Relaxed structures from a DFT study of interstitial Al in La2O3 (Ia-3)

They can include metastable forms and reference structures, such as a clean host or a free molecule. Learned potentials proposed many of the starting structures, and made any amorphous part.

A periodic cell (AlLa32O48, charge +3), relaxed in DD-RSH-CAM:
81
Lattice="0 0 -11.3787 0 11.3787 0 11.3787 0 0" pbc="T T T"
La 2.804 3.15 -11.372
O 7.228 4.228 -10.262
O 4.192 1.471 -10.239
O 1.559 7.206 -10.205
O 9.729 9.858 -10.22
O 1.096 4.141 -9.918
O 6.811 7.252 -9.9
O 4.558 9.806 -9.918
O 7.269 1.222 -9.849
O 4.179 4.514 -9.796
O 9.868 6.78 -9.824
O 1.377 10.393 -9.597
O 10.83 1.084 -9.534
La 5.696 2.894 -8.898
La 11.341 8.339 -8.918
Al 0.404 0 -8.535
La 3.441 0 -8.534
La 8.762 0.001 -8.534
La 2.509 5.691 -8.535
La 8.139 5.689 -8.536
La 11.339 3.041 -8.152
La 5.694 8.484 -8.172
O 1.377 0.987 -7.473
O 10.83 10.296 -7.536
O 4.18 6.864 -7.272
O 4.556 1.575 -7.151
O 6.808 4.129 -7.169
O 9.869 4.601 -7.244
O 1.094 7.238 -7.151
O 7.269 10.156 -7.222
O 1.56 4.173 -6.867
O 9.729 1.521 -6.849
O 7.23 7.151 -6.81
O 4.192 9.909 -6.829
La 2.884 2.525 -5.678
La 8.482 3.201 -5.685
La 5.631 5.684 -5.684
La 2.803 8.229 -5.7
La 5.702 0.012 -5.649
La 11.353 5.69 -5.636
La 8.395 8.793 -5.565
La 11.291 0.106 -5.483
O 7.247 1.455 -4.495
O 4.047 4.2 -4.541
O 9.771 7.159 -4.524
O 1.525 9.963 -4.491
O 1.188 1.637 -4.258
O 10.177 4.108 -4.212
O 4.466 7.272 -4.232
O 6.834 9.751 -4.217
O 4.222 1.16 -4.128
O 7.092 4.536 -4.101
O 1.434 6.873 -4.106
O 9.856 10.196 -4.142
La 5.645 2.874 -3.181
La 11.367 8.501 -3.179
La 2.54 0.002 -2.845
La 8.153 -0.001 -2.845
La 3.14 5.689 -2.846
La 8.82 5.691 -2.846
La 11.368 2.879 -2.511
La 5.647 8.504 -2.509
O 1.434 4.507 -1.584
O 7.091 6.842 -1.588
O 4.222 10.218 -1.564
O 9.857 1.183 -1.55
O 6.836 1.63 -1.474
O 4.467 4.11 -1.458
O 10.178 7.27 -1.479
O 1.19 9.741 -1.433
O 1.523 1.416 -1.198
O 9.77 4.22 -1.169
O 4.045 7.18 -1.152
O 7.246 9.925 -1.195
La 11.289 11.272 -0.209
La 8.397 2.586 -0.124
La 11.352 5.687 -0.053
La 5.628 5.698 -0.005
La 8.483 8.179 -0.009
La 2.886 8.854 -0.011
La 5.7 11.368 -0.044

A periodic cell (AlLa32O48, charge +1), relaxed in DD-RSH-CAM:
81
Lattice="0 0 -11.3787 0 11.3787 0 11.3787 0 0" pbc="T T T"
La 5.635 5.726 -11.374
La 2.846 8.861 -11.345
O 4.15 1.467 -10.248
O 7.179 4.275 -10.238
O 1.555 7.14 -10.216
O 9.781 9.931 -10.243
O 9.87 1.999 -10.006
O 1.162 4.12 -9.951
O 6.855 7.268 -9.906
O 4.584 9.762 -9.909
O 7.081 1.171 -9.827
O 4.195 4.521 -9.809
O 9.871 6.766 -9.845
O 1.528 10.116 -9.392
La 5.691 2.877 -8.901
La 11.366 8.296 -8.877
La 8.87 0.15 -8.635
La 2.516 5.631 -8.528
La 8.168 5.655 -8.547
La 3.492 11.343 -8.514
Al 0.531 11.246 -8.418
La 11.272 2.898 -8.334
La 5.76 8.493 -8.165
O 10.854 10.157 -7.406
O 9.889 4.569 -7.261
O 4.216 6.852 -7.273
O 1.53 0.753 -7.222
O 6.833 4.116 -7.166
O 7.327 10.191 -7.244
O 4.593 1.568 -7.138
O 1.139 7.178 -7.148
O 1.583 4.118 -6.899
O 9.805 1.507 -6.84
O 7.286 7.147 -6.817
O 4.269 9.876 -6.802
La 2.876 2.472 -5.691
La 8.52 3.198 -5.698
La 0.022 5.622 -5.669
La 5.656 5.678 -5.694
La 2.823 8.221 -5.704
La 5.762 11.377 -5.652
La 8.494 8.837 -5.625
La 11.318 0.097 -5.441
O 4.069 4.194 -4.555
O 9.826 7.154 -4.551
O 7.301 1.448 -4.512
O 1.566 9.933 -4.422
O 1.209 1.64 -4.206
O 10.195 4.099 -4.236
O 4.487 7.27 -4.241
O 6.884 9.726 -4.239
O 4.247 1.135 -4.115
O 7.119 4.531 -4.117
O 1.468 6.861 -4.116
O 9.89 10.153 -4.111
La 5.669 2.843 -3.196
La 0.02 8.507 -3.145
La 3.165 5.685 -2.856
La 8.836 5.716 -2.882
La 2.527 11.376 -2.784
La 8.179 11.366 -2.82
La 11.369 2.883 -2.512
La 5.651 8.517 -2.508
O 9.885 1.192 -1.639
O 1.456 4.527 -1.603
O 7.109 6.858 -1.592
O 4.2 10.188 -1.56
O 6.776 1.518 -1.535
O 4.521 4.123 -1.479
O 10.195 7.271 -1.479
O 1.153 9.82 -1.348
O 1.538 1.471 -1.159
O 9.779 4.28 -1.247
O 4.044 7.184 -1.158
O 7.258 9.895 -1.189
La 8.399 2.649 -0.117
La 11.36 5.658 -0.051
La 11.263 0.092 -0.044
La 2.838 3.159 -0.002
La 8.518 8.19 -0.014
La 5.711 11.369 -0.036

A periodic cell (AlLa32O48, charge +2, net moment 1 μB), relaxed in DD-RSH-CAM:
81
Lattice="0 0 -11.3787 0 11.3787 0 11.3787 0 0" pbc="T T T"
La 2.813 3.149 -11.371
La 5.637 5.699 -11.37
La 2.863 8.854 -11.367
O 7.244 4.229 -10.273
O 4.217 1.478 -10.247
O 1.547 7.195 -10.199
O 9.743 9.852 -10.234
O 1.108 4.131 -9.924
O 9.866 6.733 -9.907
O 6.81 7.26 -9.886
O 4.558 9.809 -9.918
O 7.294 1.208 -9.839
O 4.197 4.51 -9.795
O 10.833 1.099 -9.554
O 1.417 10.44 -9.634
La 5.73 2.909 -8.896
La 11.266 8.318 -8.851
Al 0.444 0.034 -8.571
La 3.462 0.019 -8.536
La 2.51 5.7 -8.537
La 8.181 5.764 -8.483
La 8.78 11.341 -8.518
La 11.343 3.045 -8.157
La 5.684 8.489 -8.162
O 10.893 10.348 -7.565
O 1.403 1.029 -7.501
O 9.853 4.556 -7.253
O 4.18 6.859 -7.272
O 4.561 1.598 -7.15
O 6.817 4.137 -7.164
O 1.187 7.239 -7.16
O 7.237 10.173 -7.213
O 1.547 4.187 -6.871
O 9.724 1.503 -6.837
O 4.183 9.916 -6.828
O 7.122 7.145 -6.743
La 2.869 2.532 -5.686
La 8.482 3.193 -5.684
La 5.603 5.66 -5.684
La 11.287 5.77 -5.698
La 2.804 8.227 -5.696
La 5.711 0.003 -5.641
La 8.404 8.713 -5.595
La 11.288 0.086 -5.498
O 7.244 1.456 -4.488
O 4.021 4.188 -4.519
O 1.527 9.96 -4.491
O 9.73 7.149 -4.446
O 1.182 1.626 -4.272
O 10.167 4.117 -4.225
O 4.456 7.26 -4.218
O 6.803 9.776 -4.204
O 9.86 10.19 -4.15
O 4.211 1.163 -4.122
O 7.079 4.521 -4.091
O 1.411 6.879 -4.114
La 5.638 2.865 -3.174
La 11.356 8.499 -3.175
La 8.151 11.362 -2.862
La 3.126 5.693 -2.842
La 8.813 5.67 -2.832
La 2.539 11.375 -2.849
La 11.368 2.883 -2.531
La 5.642 8.508 -2.508
O 9.865 1.177 -1.565
O 1.445 4.491 -1.596
O 7.086 6.841 -1.58
O 4.22 10.222 -1.556
O 6.84 1.628 -1.467
O 4.471 4.113 -1.454
O 10.182 7.267 -1.479
O 1.188 9.736 -1.436
O 1.533 1.417 -1.209
O 9.783 4.201 -1.174
O 7.249 9.921 -1.196
O 4.036 7.181 -1.137
La 11.291 11.269 -0.216
La 8.411 2.579 -0.114
La 11.365 5.695 -0.054
La 8.491 8.168 -0.008
La 5.713 11.363 -0.043
